Simulation summary

r2SCAN+rVV10 gives NaGeTe2 (space group P-1) a bulk modulus B of 16 GPa.

r2SCAN meta-GGA gives BaBi3 (space group C2/m) a magnetic moment per atom of 0.00 μ_B/atom.

r2SCAN meta-GGA gives In8Mo12O47 (space group P1) a D_calc of 3.84 g/cm^3 and an atomization energy per atom of 5.29 eV atom⁻¹.

r2SCAN meta-GGA gives Mn3Al2B2(111) surface (space group Cmmm) an electron work function of 4.67 eV.

G0W0@r2SCAN predicts that SrMg2As2 (space group P-3m1) (start: r²SCAN) has a smallest direct quasiparticle gap from G0W0 on top of r2SCAN of 2.76 eV and an energy of the minimum direct gap above Eg in r²SCAN-based G₀W₀ of 0.35 eV.

HSE06+D3 predicts that HfTeSe4 (space group P2/m) has a ΔEf of -0.74 eV atom⁻¹.

RPA, on RPBE's structures predicts that the (0001) surface plane of titanium arsenide (TiAs) (space group P6_3/mmc) (sites: 1) has a RPA adsorption energy of H of -1.05 eV.

r2SCAN meta-GGA gives the (100) surface of TaS4 (space group P4/mcc) an electron work function of 5.60 eV.

r2SCAN+U predicts that double perovskite barium nickel tungstate(111) surface (remark: may be polar) has a surface energy per unit area of 1.70 J m-2.

r2SCAN meta-GGA gives Chevrel LiMo6Se8 a D_calc of 6.43 g/cm^3, an energy relative to competing phases of 25 meV per atom, an atomization energy per atom of 4.40 eV atom⁻¹ and an electronic density of states at the Fermi level N(EF) of 0.59 per eV per atom.

r2SCAN meta-GGA predicts that Ba2CaPd3O6 (space group Fmmm) has a ΔEf of -1.90 eV atom⁻¹.

the study of a defect (r2SCAN, against HSE06's band edges) gives a native Cu interstitial in Sm3Cu3Sb4 (space group I-43d) a defect formation energy for a midgap Fermi level, minimized over the allowed atomic chemical potentials of 1.27 eV and an interstitial E_f at EF = Eg/2 (elemental chemical potential) of 1.27 eV.

r2SCAN meta-GGA predicts that Ag18FeN6Se5O18 (space group P3) (remark: the magnetic order is undecided) has a maximum local magnetic moment of 1.40 μ_B, a magnetization of 0.03 T and an energy of the lowest non-ferromagnetic order relative to the ferromagnetic state of 0.0 meV per magnetic atom.

r2SCAN meta-GGA predicts that InPaO4(112) surface (space group I4_1/amd) has a surface energy per unit area of 0.88 J m-2.

r2SCAN meta-GGA gives Ta4Nb4Ru (space group I4/mmm) a D_calc of 12.71 g/cm^3, an energy relative to competing phases of -7 meV per atom, an atomization energy per atom of 7.22 eV atom⁻¹ and an electronic density of states at the Fermi level N(EF) of 1.00 per eV per atom.

r2SCAN meta-GGA gives ZrSnO4 (space group Cmmm) a bulk modulus B of 209 GPa.

r2SCAN meta-GGA gives U2O2Te (space group I4/mmm) (remark: the magnetic order is undecided) a magnetic moment per atom of 1.20 μ_B/atom.

the study of doping limits (r2SCAN, against HSE06's band edges) gives SmLuO3 (space group Pnma) an n-type doping limit below the conduction band minimum of 0.92 eV.

an optimally tuned hybrid with spin-orbit coupling predicts that Li2PbGeS4 (space group I-42m) has a computed band gap Eg of 2.44 eV. Measurements on it find a band gap of 2.41 eV.

r2SCAN meta-GGA predicts that Ta5Al3C(11-22) surface (space group P6_3/mcm) has an electron work function of 4.24 eV.

r2SCAN meta-GGA gives CaGe(BO3)2 (space group R-3) a D_calc of 3.82 g/cm^3, an energy relative to competing phases of 6 meV per atom and an atomization energy per atom of 6.14 eV atom⁻¹.

HSE06 hybrid DFT predicts that Ho3Al5O12 (space group Ia-3d) (remark: 4f levels left out) has a computed lowest direct bandgap of 6.36 eV and a computed band gap including spin-orbit coupling of 6.32 eV.

DFT (PBEsol) gives the (10-16) surface of AuTi5N4 (space group P63/mmc) an electron work function of 4.09 eV.

r2SCAN+rVV10, at 300 K with vibrations gives MgTi4N5 (space group Immm) a vibrationally corrected r²SCAN volume at 300 K of 9.58 Å³ per atom.

r2SCAN meta-GGA gives Hf2Zr3In3(001) surface (space group Immm) (remark: on the first side of (001), with the saddle 0.08 eV below the gas) an Ea(NH3(g) dissociative adsorption, r2SCAN) of 0.00 eV.

DFT (PBEsol) gives Rb6PdGe2(0001) surface (space group R-3m) an electron work function of 1.96 eV.

r2SCAN+rVV10 predicts that ZrPtCu4 (space group F-43m) has an average vacancy-set energy of 1.54 eV.

r2SCAN+rVV10 predicts that the (0001) surface of Sb4Te3Se3 (space group R3m) has a surface energy per unit area of 0.17 J m-2.

r2SCAN+rVV10 predicts that Pt5S4(10-3) surface (space group P2_1/c) has a surface energy per unit area of 1.02 J m-2.

the study of a defect (r2SCAN, against HSE06's band edges) predicts that B on the Sn site in Cd2SnSiP4 (space group I-4) has a defect formation energy for a midgap Fermi level, minimized over the allowed atomic chemical potentials of 1.65 eV and a mid-gap defect formation energy minimised over sites and allowed chemical potentials of 1.65 eV.

r2SCAN meta-GGA gives Nb5AlC2 (space group Immm) a lowest energy change on exchanging the positions of two dissimilar atoms of 1.89 eV.

r2SCAN meta-GGA gives Ni4Au2Si7 (space group C2/m) a D_calc of 7.65 g/cm^3, an energy relative to competing phases of -3 meV per atom, an atomization energy per atom of 4.81 eV atom⁻¹ and an electronic density of states at the Fermi level N(EF) of 0.14 per eV per atom.